First-principles data

| Compound | Space group | System | Method | Remark | Result | experiment |
|---|---|---|---|---|---|---|
| scandium indium gallium nitride (Sc3In2GaN6) | Pm | cadmium substituting for scandium (site 3 of 3), 1-in-12 replacement | BEEF-vdW | doubtful: it includes the strain energy of another functional's geometry | substitutional energy 5.94 eV | - |
| intermetallic MgPd3In3 | R-3m | neutral missing indium atom, relative to the pure elements, supercell of 28 atoms | DFT-PBEsol | doubtful | formation energy 1.59 eV | - |
| RbGeVCl6 | P312 | neutral He interstitial, 27-atom cell | DFT (r2SCAN) | - | total spin moment per cell 6 μ_B; maximum site-projected spin moment 2.077 μ_B | - |
| Cd5ZnSTe5 | Pmm2 | - | DFT (LDA) | - | calculated widest band gap in the vicinity of the Fermi level 0.450 eV; calculated E_LUMO − E_HOMO 0.450 eV | - |
| CaAu6Zn6 | P6/mmm | - | hybrid DFT (HSE06) | - | density of states N(E) averaged over approximately EF ± 0.4 eV 0.298 states/eV per atom | - |
| Mg2AuSn | P4/mmm | (110) surface, 11.5 Å film | r²SCAN+rVV10 | - | electron work function 4.08 eV | - |
| intermetallic CaMgPt2Al(100) | I-4m2 | 6.1 Å thick film | r²SCAN+D3(BJ) | doubtful | density of states N(E) averaged over approximately EF ± 0.2 eV 0.303 states/eV per atom | - |
| PZT 50/50 (Pb2ZrTiO6) | R3m | gold substituting for lead (site 2 of 2), 1-in-8 replacement | DFT (r2SCAN) | - | total spin moment per cell 1 μ_B; maximum site-projected spin moment 0.382 μ_B | - |
| Mo2AsS2 | P-1 | - | hybrid DFT (HSE06) | - | density of states N(E) averaged over approximately EF ± 0.4 eV 0.257 states/eV per atom | - |
| intermetallic NbPd4(100) | I4/m | 6.2 Å thick film | DFT (LDA) | doubtful: it includes the strain energy of another functional's geometry | surface energy 2.59 J/m2 | - |
| ordered In0.75Al0.25N | P3m1 | zinc substituting for indium (site 1 of 6), 1-in-18 replacement | DFT (r2SCAN) | - | substitutional energy 1.23 eV | - |
| intermetallic Cs2MgPb | Cmcm | neutral antisite lead on the magnesium sublattice, relative to the pure elements, supercell of 32 atoms | r²SCAN+SOC | doubtful: it includes the strain energy of another functional's geometry | formation energy -0.05 eV | - |
| palladium indium antimonide (Pd2InSb) | P2_1/c | (001) surface, 9.2 Å thick film | DFT-PBEsol | - | calculated energy gap 0.00 eV | - |
| magnesium silver oxide (MgAgO2) | Cmmm | - | DFT (r2SCAN) | - | ΘD (elastic) 440.0 K | - |
| Ti3RuPd4 | P4/mmm | - | DFT (r2SCAN) | - | cell parameter a 3.182 angstrom; lattice parameter c 11.87 angstrom | - |
| strontium platinum palladium phosphide (Sr2Pt2Pd2P3) | I-4m2 | (100) surface, 4.2 Å thick film | DFT-PBEsol | - | surface energy 1.25 J/m2 | - |
| ordered Hf1.5Zr0.5Rh | P4/mmm | neutral antisite zirconium on the hafnium sublattice (13-fold site), 24 atoms per supercell | hybrid DFT (HSE06) | - | density of states N(E) averaged over approximately EF ± 0.4 eV 0.632 states/eV per atom | - |
| barium cobalt silicide (BaCoSi2) | - | slab model of the (100) surface, ca. 10 Å thick, in the ordered crystal's own setting, outermost Ba sites occupied by Ca | HISS | - | density of states N(E) averaged over approximately EF ± 0.2 eV 0.365 states/eV per atom | - |
| HfGeO4 | P4/nbm | Y substituting for Hf, 1 in 8 | DFT-PBEsol | - | substitutional energy 1.97 eV | - |
| PdSe | R3m | neutral Pd-on-Se antisite, 30-atom cell, Se-rich | DFT (r2SCAN) | - | formation energy 2.27 eV | - |
| intermetallic La2CuAl3 | P6_3/mmc | - | SG4 | - | density of states N(E) averaged over approximately EF ± 0.4 eV 0.564 states/eV per atom | - |
| wurtzite cadmium telluride | P6_3mc | selenium substituting for cadmium, 1-in-18 replacement | hybrid DFT (HSE06) | - | calculated widest band gap in the vicinity of the Fermi level 1.682 eV; calculated E_LUMO − E_HOMO 1.682 eV | CdTe (P63mc): band gap 1.47 eV (film, UV-Vis absorption) |
| intermetallic Ta2Mn7FeCd2 | Pm | - | hybrid DFT (HSE06) | - | density of states N(E) averaged over approximately EF ± 0.4 eV 0.305 states/eV per atom; spin polarisation in the vicinity of the Fermi level 9.44 %; maximum site-projected spin moment 3.435 μ_B | - |
| intermetallic Pt3PdNi4 | P4mm | - | DFT (r2SCAN) | - | density of states N(E) averaged over approximately EF ± 0.4 eV 1.057 states/eV per atom; spin polarisation in the vicinity of the Fermi level -56.87 %; maximum site-projected spin moment 0.944 μ_B | - |
| intermetallic Mg3Ag2Ga9 | Immm | lithium substituting for silver, 16.7% Li doping | DFT (LDA) | - | density of states N(E) averaged over approximately EF ± 0.4 eV 0.300 states/eV per atom | - |
| intermetallic BaIrCu | C2/m | - | hybrid DFT (HSE06) | - | density of states N(E) averaged over approximately EF ± 0.2 eV 0.225 states/eV per atom | - |
| ilmenite-type sodium manganese trichloride(10-11) | - | 16.2 Å thick film | hybrid DFT (HSE06) | - | magnetization M 1.00 μB/atom | - |
| skutterudite Ru4PrAs12 | - | iridium substituting for ruthenium, 1-in-8 replacement | MS0 | - | density of states N(E) averaged over approximately EF ± 0.4 eV 0.474 states/eV per atom; spin polarisation in the vicinity of the Fermi level 27.13 %; total spin moment per cell 4.117 μ_B; maximum site-projected spin moment 2.141 μ_B | - |
| Al5GaAs3Sb3 | P3m1 | - | mTASK | - | calculated widest band gap in the vicinity of the Fermi level 0.823 eV; calculated E_LUMO − E_HOMO 0.823 eV | - |
| Ga2In2AsSb3(11-20) | P3m1 | 11.0 Å thick film | DFT (LDA) | - | ionisation energy 4.89 eV | - |
| tantalum niobium cobalt silicide (TaNbCoSi2) | Imm2 | - | PET-OMat-S (machine-learned potential) | - | bulk elastic modulus 209 GPa | - |
| intermetallic La7Ni16 | Fmm2 | cobalt substituting for nickel (6-fold site), 1-in-32 replacement | r²SCAN+rVV10 | - | density of states N(E) averaged over approximately EF ± 0.4 eV 0.647 states/eV per atom | - |